Computed values

formula & space group & system & theory & volume per atom [Å^3/atom] & experimental value \\
\hline
carborundum & P$\bar{6}$m2 & - & rev-vdW-DF2 & 9.1 & SiC (R3m): volume = 10.35 Å³/atom (diffraction) \\
WAg & Cmmm & at 2.5 GPa & PET-OMAD-S (machine-learned potential) & 15.8 & - \\